Calculated properties

VMnAs (space group P4/nmm) by PET-OMat-S (machine-learned potential) → volume per atom 14.2 Å³/atom; vs lab value: volume 14.97 Å³/atom (diffraction)
gamma-Si$_{3}$N$_{4}$ (space group Fd-3m), -1.2% isotropic strain within the (001) plane by GFN1-xTB (tight binding) → m$_{e}$* 1.03 mₑ; vs lab value: Si3N4 (amorphous): electron mass 0.5 m_e (film, approximate value)
NbTaS2Se2 (space group P3m1), +1.5% biaxial strain in the (0001) plane by PBE+D3(BJ) → ε$_{⊥}$ (normal to the (0001) plane) -0.716 %
wurtzite GaP (space group P6$_{3}$mc), -1% isotropic strain within the (0001) plane by PBE → length of lattice vector a 3.844 Å, lattice constant c 6.421 Å, crystal density 4.069 g/cc, avg. NN distance r$_{NN}$ 2.366 Å, minimum distance from Ga to its nearest neighbors 2.366 Å, maximum first-shell bond length around gallium 2.390 Å; vs lab value: GaP (P63mc): a = 3.839, c = 6.34 Å (nanostructure, powder X-ray diffraction); unstrained GaP (F-43m): density 4.14 g/cm³
Ba$_{3}$LaMn$_{2}$O$_{8}$ (space group Amm2) by r²SCAN → largest on-site spin moment 3.420 μ_B
KNaSe (space group P4/nmm), on the lattice of NaAgSe by PBEsol0 → theoretical lowest direct bandgap 4.909 eV
TlCu$_{2}$TaS$_{4}$ (space group Ama2) by HSEsol → theoretical lowest direct bandgap 2.581 eV
Sr$_{2}$RuNbO$_{6}$ (space group P4/mmm), +2% [110] uniaxial strain by r²SCAN → net magnetic moment μ 0.12 Bohr magnetons per atom
MnFe (space group Pm-3m) by PBE → net magnetic moment μ 1.56 Bohr magnetons per atom
InLiH2F2 (space group R3m), at 8 GPa by HSE06@PBE → theoretical band gap E$_{g}$ 3.23 eV
CoFe (space group Cmmm) by r²SCAN → electronic density of states near the Fermi level (within about 0.2 eV) 0.493 states/eV per atom, average v$_{F}$ 5.807 10⁵ m/s, spin polarization P close to the Fermi level -47.50 %, largest on-site spin moment 2.826 μ_B; vs lab value: Fe0.5Co0.5 (B2, Pm-3m): ordered moment 3 μB (for Fe, ordered alloy, approximate value, polarised neutron diffraction)
VHfNbO$_{6}$ (space group Cm) by PBE → largest on-site spin moment 1.785 μ_B
CdMgSSe (space group P3m1) by PBE → C$_{33}$ 78.89 GPa, C$_{44}$ 14.38 GPa, Poisson's ratio from the Hill-averaged bulk and shear moduli 0.348, longitudinal acoustic velocity (polycrystalline average) 4.255 km/s, transverse sound velocity v$_{t}$ of the polycrystalline aggregate 2.057 km/s, Debye temperature from elastic constants 231.2 K
CdHgZnTe3 (space group Imm2), +1.5% biaxial strain in the (001) plane by PBEsol (remark: doubtful: the gap is so narrow that the bands may be inverted) → m$_{e}$* 0.03 mₑ
SnZn$_{3}$Ti$_{4}$O$_{12}$ (space group Im-3) by MACE-MPA-0 (machine-learned potential) → volume per atom 10.8 Å³/atom
KLaCd$_{2}$O$_{4}$ (space group P4/mmm) by SevenNet-0 (machine-learned potential) → enthalpy of formation -1.75 eV atom⁻¹